Computed values

Calculations on AlInGa2As4 in P-4m2 (-0.75% uniaxial strain along [110]) with PBEsol yield a unit-cell parameter a of 4.080 angstrom, a c lattice constant of 23.20 angstrom, a ρ of 4.995 g/cm³, an average nearest-neighbor distance ⟨dNN⟩ of 2.486 angstrom, a shortest As–neighbor distance in the first coordination shell of 2.469 angstrom and a maximum first-shell As–neighbour separation r_max of 2.598 angstrom.
With PBEsol, we obtain for GeSi3 in Imm2, #44 (+1% biaxial strain in the (010) plane) a unit-cell parameter a of 3.913 angstrom, a b of 12.74 angstrom, a c lattice constant of 6.768 angstrom, a ρ of 3.088 g/cm³, an average nearest-neighbor distance ⟨dNN⟩ of 2.379 angstrom and a shortest Ge–neighbor distance in the first coordination shell of 2.404 angstrom.
Calculations on HfNbN2 (hafnium niobium nitride) in P-6m2, #187 (+1% biaxial strain in the (0001) plane) with PBE yield a unit-cell parameter a of 3.084 angstrom, a c lattice constant of 5.532 angstrom, a ρ of 10.91 g/cm³, an average nearest-neighbor distance ⟨dNN⟩ of 2.243 angstrom, a shortest Hf–neighbor distance in the first coordination shell of 2.277 angstrom and a maximum first-shell Hf–neighbour separation r_max of 2.277 angstrom.
With PBEsol, we obtain for Sr3SiS in P3m1 (at 4 GPa) a unit-cell parameter a of 4.685 angstrom, a c lattice constant of 7.422 angstrom, a ρ of 3.801 g/cm³, an average nearest-neighbor distance ⟨dNN⟩ of 2.975 angstrom, a shortest S–neighbor distance in the first coordination shell of 3.023 angstrom and a maximum first-shell S–neighbour separation r_max of 3.026 angstrom.
With PBEsol, we obtain for SiGe in P-3m1, #164 (-2.4% biaxial strain in the (0001) plane) a unit-cell parameter a of 3.822 angstrom, a c lattice constant of 13.03 angstrom, a ρ of 4.058 g/cm³, an average nearest-neighbor distance ⟨dNN⟩ of 2.364 angstrom, a shortest Ge–neighbor distance in the first coordination shell of 2.365 angstrom and a maximum first-shell Ge–neighbour separation r_max of 2.453 angstrom.
With r2SCAN, we obtain for Os in P63/mmc (at 5 GPa) a unit-cell parameter a of 2.729 angstrom, a c lattice constant of 4.307 angstrom, a ρ of 22.74 g/cm³, an average nearest-neighbor distance ⟨dNN⟩ of 2.668 angstrom, a shortest Os–neighbor distance in the first coordination shell of 2.668 angstrom and a maximum first-shell Os–neighbour separation r_max of 2.729 angstrom. As measured, Os (hcp, P63/mmc) at ambient pressure has a = 2.74, c = 4.32 Å (298 K) and a density of 22.5 g/cm³ (293 K).
With PBE, we obtain for SnGe3Si2N8 in Pm, #6 (+1% biaxial strain in the (010) plane) a unit-cell parameter a of 8.118 angstrom, a b of 3.085 angstrom, a c lattice constant of 8.220 angstrom, a ρ of 4.677 g/cm³, an average nearest-neighbor distance ⟨dNN⟩ of 1.819 angstrom and a shortest Ge–neighbor distance in the first coordination shell of 1.858 angstrom.
Calculations on MgNd2Cu2 in P4/mbm with PBEsol yield a unit-cell parameter a of 7.563 angstrom, a c lattice constant of 3.884 angstrom, a ρ of 6.576 g/cm³, an average nearest-neighbor distance ⟨dNN⟩ of 2.807 angstrom, a shortest Nd–neighbor distance in the first coordination shell of 2.944 angstrom and a maximum first-shell Nd–neighbour separation r_max of 2.974 angstrom. As measured, it has a = 7.783, c = 3.84 Å (X-ray diffraction).